First-principles data

[SCAN] TiFe2Pd in P4mm (remark: doubtful): calculated band-gap energy = 0.00 eV
[r2SCAN] Pt2Ge3 in Pnma, #62: density of electronic states g(E) within roughly 0.4 eV on either side of the Fermi level = 0.263 states/eV per atom
[PBE] GaTa in Cmmm, #65, +3% uniaxial strain along [010] (remark: without LO-TO splitting): highest Γ-point phonon frequency = 232 cm⁻¹
[PET-OMat-S (machine-learned potential)] Nb3VSe6 in P6322, #182, +1.5% uniaxial strain along [1-100]: atomic volume = 20.6 A^3/atom
[PBE] CoPtNi2 in Pmmm, #47: density = 12.59 g/cm^3, average distance from each atom to its closest neighbor = 2.499 Å, lattice parameter a = 2.620 Å, lattice parameter b = 3.580 Å, c = 5.223 Å, Co-site bond length averaged over the 12 nearest neighbours = 2.558 Å
[LDA] CrBr2 in C2/m, #12, at 6 GPa (remark: not the ground state; doubtful): largest local spin magnetic moment μ_spin = 3.260 μB
[CHGNet 0.3.0 (machine-learned potential)] SiO2 in Imma, #74, +0.8% biaxial strain in the (100) plane (remark: without LO-TO splitting): highest Γ-point phonon frequency = 1191 cm⁻¹; vs lab value: unstrained SiO2 (rutile (stishovite), P42/mnm): highest zone-centre phonon 967 cm⁻¹ (Raman scattering)
[HSE06] ordered Na0.5Li0.5Br in P4/mmm, #123, on the lattice of NaLiCl2: calculated band-gap energy = 6.53 eV
[LDA] BeHgZn6S8 in P3m1, #156 (remark: doubtful: it includes the strain energy of another functional's geometry): enthalpy of formation = -0.81 eV atom⁻¹
[LDA] Ge2SSe in R-3m: polycrystalline shear modulus in the Voigt-Reuss-Hill approximation = 52.72 GPa, Young's modulus E in the Hill approximation = 127.4 GPa, C11 = 139.6 GPa, C12 = 29.20 GPa, C13 = 49.93 GPa, C33 = 116.6 GPa
[r2SCAN] MgZnH3F in Amm2, #38: CBM effective mass = 0.42 m0
[MACE-MPA-0 (machine-learned potential)] NiPtCd2Al8 in P2/m, #10, +1.5% biaxial strain in the (001) plane: ΔE vs. the undeformed cell = 3.410 meV per atom, average in-plane normal stress (+ tensile, − compressive) = 1.983 GPa
[PBE+D3(BJ)] CuP2BiSe6 in P-31c, #163, +1.5% uniaxial strain along [11-20], other dimensions held: ΔE vs. the undeformed cell = 0.865 meV per atom, σ_uniaxial (tensile > 0) = 1.080 GPa
[r2SCAN] In3GaTe4 in I422, +2% biaxial strain in the (001) plane: lattice parameter a = 8.638 Å, c = 7.124 Å, density = 5.776 g/cm^3, strain along the (001) plane normal = -0.857 %
[PBEsol] V3Al in Pm-3n, no spin: density of electronic states g(E) within roughly 0.2 eV on either side of the Fermi level = 1.907 states/eV per atom, total energy referenced to the ferromagnetically initialised calculation = 0.39 meV per V atom
[PBE] TiTe2, sheet: average distance from each atom to its closest neighbor = 2.781 Å, thickness d from the bottommost to the topmost atom = 3.490 Å, lattice parameter a = 3.751 Å, Te-site bond length averaged over the 3 nearest neighbours = 2.781 Å
[PBE+D3(BJ)] MoVS4 in P-6m2, +2% biaxial strain in the (0001) plane: density of electronic states g(E) within roughly 0.2 eV on either side of the Fermi level = 0.304 states/eV per atom, near-E_F spin polarization = -50.36 %, largest local spin magnetic moment μ_spin = 0.743 μB, ΔE vs. the undeformed cell = 10.20 meV per atom, average in-plane normal stress (+ tensile, − compressive) = 4.827 GPa
[rVV10] Al2Ge2O5 in P-3m1, #164: min. optical phonon freq. at Γ (imag. as negative) = -151.1 cm⁻¹
[revPBE+D3(BJ)] Rb2GeSnIBr5 in Pmmm (remark: doubtful: the gap is so narrow that the bands may be inverted): hole effective mass (harmonic mean over directions) = 0.036 m0
[PBE+U] Ca3FeCoO6 in R-3c, #167: atomic volume = 12.1 A^3/atom
[SevenNet-l3i5 (machine-learned potential)] TaNbP2 in Imm2, +1.6% biaxial strain in the (001) plane: atomic volume = 16.3 A^3/atom
[r2SCAN] AgCu2Ge in Pm, #6, -4.5% uniaxial strain along [010], other dimensions held: calculated band-gap energy = 0.00 eV
[LDA] Sr2ZrSnO6 in P4/mbm: CBM effective mass = 0.38 m0
[PBE] β-LiPb in Pm-3m, #221: K_0 = 33 GPa
[PBEsol] HfO2 in P3121, #152, +3% shear strain between [11-20] and [1-100]: ΔE vs. the undeformed cell = 1.074 meV per atom, shear stress τ = 0.469 GPa
[LDA] HfReS2Se2 in P-6m2, #187: density of electronic states g(E) within roughly 0.2 eV on either side of the Fermi level = 0.425 states/eV per atom
[PET-OMAD-S (machine-learned potential)] BaAlSi in P-6m2, #187, -1.5% biaxial strain in the (0001) plane (remark: without LO-TO splitting): highest Γ-point phonon frequency = 431 cm⁻¹
[PBEsol] Sr2RuNbO6 in C2/m, +1.6% biaxial strain in the (001) plane: maximum first-shell Sr–neighbour separation r_max = 2.978 Å, strain along the (001) plane normal = -1.634 %
[PBE] Ag2CO3 in P63/mmc, #194 (remark: doubtful): hole effective mass (harmonic mean over directions) = 1.550 m0
[LDA] TiFePt2Ni4 in Pmmm, #47: atomic volume = 11.9 A^3/atom
[PBE+D3(BJ)] Al2NP in P-6m2, #187 (remark: without LO-TO splitting): highest Γ-point phonon frequency = 715 cm⁻¹
[r2SCAN] Ru4RhCoAl6 in P4mm, #99: density of electronic states g(E) within roughly 0.4 eV on either side of the Fermi level = 0.496 states/eV per atom